DFT results

MACE-MPA-0 (machine-learned potential) predicts that TaSrNO2 (Ama2) has a volume of 13 Å³/atom. DFT (r2SCAN) predicts that PbSrSn2O6 (Pmm2) has a mean electron effective mass of 0.27 m_e. DFT (r2SCAN) gives AlLa6Mg (P4/mmm) a formation energy of -0.1 eV/atom. DFT (r2SCAN) predicts that VNi4GeO8 (Imm2) has a net magnetic moment of 0.1 μB/atom. DFT (PBEsol) predicts that Cd5Se4Te (I-4m2) has a lowest optical phonon at the zone centre (negative if imaginary) of 30.31 cm⁻¹. Stillinger-Weber (force field) gives wurtzite CdS (P63mc) a volume of 25 Å³/atom. Experimentally, CdS (P63mc) has a volume of 25.12 Å³/atom (diffraction). DFT (LDA) predicts that MoTiCrN3 (P3m1) has a density of states within about 0.2 eV of the Fermi level of 0.495 states/eV per atom, a spin polarisation near the Fermi level of -12.81 % and a largest spin moment on one atom of 2.219 μB. PBE+U predicts that VLiRbO3 (Cmcm) has a formation energy of -2.4 eV/atom. DFT (PBE) predicts that Ni6BSi2 (P-62m) (+0.5% biaxial strain in the (0001) plane) has a strain normal to the (0001) plane of -0.829 %. DFT (PBEsol) predicts that face-centered cubic W has a density of 19.10 g/cm³, a mean distance to the nearest neighbour of 2.827 Å, a lattice constant a of 3.998 Å and a mean distance from the W site to its 12 nearest neighbours of 2.827 Å. In the lab, W (Im-3m) shows a density of 19.3 g/cm³ (bulk). In the lab, W (γ (fcc, A1), Fm-3m) shows a = 4.13 Å (film, 298 K). DFT (PBE) predicts that TlNaSb2Se4 (C2/m) (-1% uniaxial strain along [001]) has a calculated band gap of 0.3 eV. DFT (PBEsol) predicts that A-La2O3 (-1.5% biaxial strain in the (11-20) plane) has a calculated band gap of 3.7 eV. Experiment gives unstrained La2O3 (P-3m1) a band gap of 6.0 eV (approximate). PET-OMAD-S+D3(BJ) (machine-learned potential) predicts that YSc2N3 (C2/m) (C2/m order with 50% unlike pairs) has a volume of 12 Å³/atom. TPSS gives 3C-AlN a volume of 11 Å³/atom. When AlN (P63mc) is measured, the volume is 10.43 Å³/atom (diffraction). PET-OMat-S (machine-learned potential) predicts that MoW3O12 (P4/mmm) has a bulk modulus of 213 GPa. DFT (PBEsol) predicts that InAl3La2 (Pmm2) has a volume of 24 Å³/atom. PET-OMat-S+D3(BJ) (machine-learned potential) predicts that ReBaH9 (P63/mmc) has a formation energy of -0.3 eV/atom. DFT (r2SCAN) predicts that HgZnAc2 (Fm-3m) has a volume of 31 Å³/atom. PBE+D3(BJ) gives Mo4S5Se3 (P3m1) (+1% biaxial strain in the (0001) plane) (remark: without LO-TO splitting) a highest zone-center phonon frequency of 455 cm-1. DFT (PBE) gives Cu2Ni (I4/mmm) (+1.6% biaxial strain in the (001) plane) (remark: doubtful) a density of states within about 0.2 eV of the Fermi level of 0.666 states/eV per atom. hybrid DFT (HSE06) gives a sheet of CdZnBr4 (on the lattice of CdZnCl4) an electron affinity of 2.8 eV. PET-OMAD-S+D3(BJ) (machine-learned potential) predicts that CuI-V (+1% uniaxial strain along [110]) has a lowest optical phonon at the zone centre (negative if imaginary) of 26.56 cm⁻¹. DFT (PBE) gives NbVO4 (Imm2) a volume of 18 Å³/atom. DFT (PBEsol) gives Sr2BN2Cl (R-3m) a bulk modulus of 51 GPa.